Within r²SCAN+rVV10, Ni2MnS3 (space group P-3m1) is found to have a total magnetic moment per atom of 0.00 μB per atom.

Ca2PtRhO6 (space group P21/m) was studied in a test of r²SCAN's magnetic order (no splitting calculated), where its average altermagnetic spin splitting (HSE06) equals 0.000 eV.

3C-barium ruthenate (double counting: following, kelvin: 600) was studied in PBEsol+DMFT at 600 K, paramagnetic, where its DMFT-calculated electronic gap of the paramagnet equals 0.0 eV, its m*/m_band (DMFT) equals 2.3, its Sommerfeld parameter γ per f.u. in dynamical mean-field theory (DMFT) equals 37.0 mJ/(mol K²), its largest persistent on-site moment along one axis in the paramagnetic DMFT solution equals 1.1 Bohr magnetons and its largest DMFT instantaneous local moment m_inst along the spin quantisation axis equals 1.79 Bohr magnetons.

LaAcAg2As4 (space group Cm) was studied in r²SCAN+rVV10, where its heat of formation equals -0.94 eV per atom.

CuBS2 (space group R-3m) was studied in r²SCANh, where its total magnetic moment per atom equals 0.00 μB per atom.

Within r²SCAN, orthorhombic Ag5Ba2Zn5 (space group Amm2) is found to have a heat of formation of -0.23 eV per atom.

Within GGA-PBE, AgPO3 (space group I41) is found to have a V/N of 28.2 Å^3/atom. When AgPO3 (P21/c) is measured, the volume is 13.24 Å³/atom (293 K, diffraction).

FeGa2Se4 (space group P-42m) was studied in r²SCAN+rVV10, where its calculated density equals 5.10 g/cm^3, its ΔE vs. competing phases equals 6 meV per atom and its cohesive energy of the solid equals 3.71 eV per atom.

Within GGA-PBE, cubic Al2LiPd (space group Fm-3m) is found to have a V/N of 14.2 Å^3/atom. Experiment gives it a volume of 13.81 Å³/atom (diffraction).

rhombohedral Ag2F6IrLi (space group R-3) (gap: HSE06, wavelength: 589, thickness: 500) was studied in r²SCAN with independent particles and HSE06's gap, where absorption reaches 1 per μm (remark: by direct transitions alone, 0.53 eV above the indirect gap), where its E(α = 1 μm⁻¹) equals 3.58 eV.

orthorhombic manganese(II) oxide (MnO) (space group Pmmn) was studied in r²SCAN+U, where its calculated E_g (direct) equals 1.12 eV.

Within r²SCAN+rVV10, rhombohedral AsLuO3 (space group R3m) is found to have a calculated band gap of 4.52 eV.

trigonal Ag5O6Pb2 (space group P-31m) was studied in r²SCAN, where its heat of formation equals -0.52 eV per atom.

Within r²SCAN, hexagonal PtScSn (space group P-62m) is found to have a V/N of 19.5 Å^3/atom. In experiments on PtScSn (P-62c), the volume is 19.13 Å³/atom (diffraction).

rhombohedral AsGa4P4Tl (space group R3m) was studied in HSE, where its calculated E_g (direct) equals 0.59 eV.

Within DD-r²SCANH with spin-orbit coupling, tetragonal bismuth oxyiodide (BiOI) (space group I4/mmm) is found to have a minimum direct energy gap less the fundamental gap with the dielectric-dependent hybrid DD-r²SCANH of 0.18 eV.

rhombohedral As2Au3Rb2Tl (space group R-3m) was studied in r²SCAN+rVV10, where its V/N equals 28.1 Å^3/atom.

tetragonal H2MnNi3 (space group P4/mmm) was studied in r²SCAN, where its maximum on-site magnetic moment equals 3.33 Bohr magnetons, its saturation magnetic polarisation J_s equals 1.20 T, its absolute DOS spin polarization at E_F equals 16 % and its energy by which FM order is favored over the best competing order equals 49 meV per magnetic atom.

Within HSEsol, tetragonal Li6S2Te (space group I4/mmm) is found to have a calculated band gap of 2.97 eV.

Ruddlesden–Popper Cs2I4Sn was studied in r²SCAN+rVV10, where its total magnetic moment per atom equals 0.00 μB per atom.

monoclinic F5OTcV (space group P2/c) was studied in r²SCAN+U, where its calculated density equals 4.17 g/cm^3.

rhombohedral BiPbSbTe4 (space group R3m) was studied in HSE, where its calculated E_g (direct) equals 0.91 eV.

tetragonal Be4Pt4Y (space group P42/nmc) was studied in r²SCAN, where its V/N equals 13.7 Å^3/atom.

tetragonal AsGaNi (space group P4/nmm) was studied in the learned potential PET-OMATPES, at its own relaxed structure and not DFT's, where its volume V after geometry optimisation with a machine-learned force field equals 15.07 Å^3/atom, its ML-potential energy of formation for structures optimised with the same potential equals -0.143 eV per atom and its energy relative to competing phases from a machine-learning potential at its own optimized geometries equals 237 meV per atom.